Computed values

We ran GGA-PBEsol on NbIr (P4/mmm) (+2% uniaxial strain along [001]) and found that its density of states within about 0.2 eV of the Fermi level is 0.879 states/eV per atom, its mean Fermi velocity is 6.087 10⁵ m/s and its uniaxial stress, positive in tension is 5.871 GPa.
When orthorhombic NbCo$_{2}$B$_{4}$ (Immm, orthorhombic) is calculated with r²SCAN, the formation energy is -0.49 eV/atom.
When tetragonal Cu$_{2}$CrGeSe$_{4}$ (I$\bar{4}$2m, tetragonal) (ε$_{biax}$ = -1.5% in the (001) plane) is calculated with r²SCAN, the net magnetic moment is 0.50 μB/atom.
When Ga4AlInN6 (R3) is calculated with PET-OMat-S+D3(BJ) (machine-learned potential), the formation energy is -0.66 eV/atom.
We ran evGW@r2SCAN on orthorhombic B$_{3}$P$_{2}$As (Pmm2, orthorhombic) (under 16 GPa pressure) and found that its computed band gap is 1.86 eV.
When orthorhombic CsMg$_{2}$Pb$_{2}$As$_{3}$ (Pmmm, orthorhombic) (constrained to the CsMg$_{2}$Cd$_{2}$As$_{3}$ lattice) is calculated with TASK, the density of states within about 0.2 eV of the Fermi level is 0.113 states/eV per atom.
We ran WC on Ti2Pd2Co2ZnAl (P-4m2) (remark: doubtful: it includes the strain energy of another functional's geometry) and found that its formation energy is -0.55 eV/atom.
When trigonal CoCu$_{2}$In$_{3}$ (P$\bar{3}$m1, trigonal) is calculated with PBEsol+SOC, the density of states within about 0.2 eV of the Fermi level is 0.371 states/eV per atom.
When Ir2SbAsS2 (P21) (+4.5% shear strain between [100] and [010]) is calculated with r²SCAN, the energy relative to the unstrained cell is 9.926 meV/atom and the shear stress is 4.007 GPa.
When WTa5Ag2 (P-4m2) is calculated with rMS-RPBEl, the volume is 17.3 Å³/atom.
When orthorhombic Y$_{3}$Ge$_{7}$ (Cmmm, orthorhombic) is calculated with r²SCAN, the lattice constant a is 4.005 Å, the lattice constant b is 25.01 Å, the lattice constant c is 4.123 Å, the density is 6.233 g/cm³, the mean distance to the nearest neighbour is 2.839 Å and the shortest distance from Ge to its first shell of neighbours is 2.562 Å.
We ran PET-OMAD-S+D3(BJ) (machine-learned potential) on triclinic C$_{14}$H$_{12}$N$_{2}$O$_{4}$ (P$\bar{1}$, triclinic) (ε$_{biax}$ = +0.8% in the (001) plane) and found that its volume is 9.0 Å³/atom. Experimentally, unstrained C14H12N2O4 (P-1) has a volume of 9.58 Å³/atom (150 K, diffraction).
We ran HSE06+D3(BJ) on hexagonal OsO$_{2}$F$_{4}$ (P6$_{1}$, hexagonal) (ε$_{biax}$ = +1% in the (0001) plane) and found that its computed band gap is 3.86 eV.
We ran HSE03 on Ti2Co (I4/mmm) (+2.4% uniaxial strain along [110]) and found that its volume is 15.0 Å³/atom. Experiment gives unstrained Ti2Co (Fd-3m) a volume of 12.70 Å³/atom (diffraction).
When monoclinic K$_{2}$Li$_{2}$HfS$_{4}$ (C2/m, monoclinic) is calculated with SCAN (remark: doubtful), the mean electron effective mass is 0.53 m_e.
We ran HSE on rhombohedral BaAgCu$_{2}$ (R$\bar{3}$m, rhombohedral) and found that its computed band gap is 0.00 eV.
We ran SevenNet-0 (machine-learned potential) on tetragonal NaNbO$_{3}$ (P4mm, tetragonal) (shear strain of +1.8% between the [001] and [110] directions) and found that its energy relative to the unstrained cell is 0.536 meV/atom and its shear stress is 0.736 GPa.
When tetragonal Au$_{2}$InGaS$_{4}$ (I$\bar{4}$2m, tetragonal) is calculated with LMBJ, the computed smallest direct gap is 0.461 eV.
We ran PET-OMat-S (machine-learned potential) on Ti6RuTeSe (P-6) and found that its volume is 17.1 Å³/atom.
We ran GW (G0W0 from r2SCAN) on rhombohedral Cd$_{2}$BiSbO$_{6}$ (R$\bar{3}$, rhombohedral) (constrained to the Zn$_{2}$BiSbO$_{6}$ lattice) and found that its onset of strong absorption (10 per μm) is 4.374 eV, its reflectance at 589 nm is 12.88 %, its refractive index at 589 nm is 2.119, its extinction coefficient at 589 nm is 0.000, its refractive index at 193 nm is 2.385 and its extinction coefficient at 193 nm is 0.925.
We ran GGA-PBEsol on monoclinic AgInOS (P2$_{1}$/c, monoclinic) and found that its volume is 19.1 Å³/atom.
We ran HSE on monoclinic CdSbSe$_{2}$I (C2/m, monoclinic) and found that its volume is 29.7 Å³/atom.
When MgAuSb (F-43m) (+1% biaxial strain in the (001) plane) is calculated with r2SCAN+D3(BJ), the density of states within about 0.2 eV of the Fermi level is 0.135 states/eV per atom.
When rhombohedral K$_{3}$Ag$_{3}$SbAs (R3m, rhombohedral) (under 3 GPa pressure) is calculated with HISS, the computed smallest direct gap is 1.744 eV and the median energy of the optical transitions is 3.758 eV.